DFT results

1. Rh₄Cr in I4/m: BLYP (remark: doubtful: it includes the strain energy of another functional's geometry) formation energy from the elements 0.03 eV per atom
2. WTa₂Te₆ in C2/m: rev-vdW-DF2 formation energy from the elements -0.23 eV per atom
3. Ti₄SiN₂ in Cmcm: PET-OMAD-S (machine-learned potential) formation energy from the elements -1.49 eV per atom
4. Cd8Zr3TiO16 in P2: r2SCAN formation energy from the elements -2.27 eV per atom
5. Cs2ScAgF6 in Fm-3m: r2SCAN formation energy from the elements -3.22 eV per atom
6. orthorhombic SiSe₂: LDA (remark: doubtful: it includes the strain energy of another functional's geometry) formation energy from the elements -0.36 eV per atom [expt.: formation enthalpy -180 kJ/mol (298 K, thermochemical tables)]
7. TaNb3W4 in Pmmm: rMS-RPBEl (remark: doubtful: it includes the strain energy of another functional's geometry) formation energy from the elements -0.06 eV per atom
8. CoSeBr in Pmmn: LDA (remark: doubtful: it includes the strain energy of another functional's geometry) formation energy from the elements -0.46 eV per atom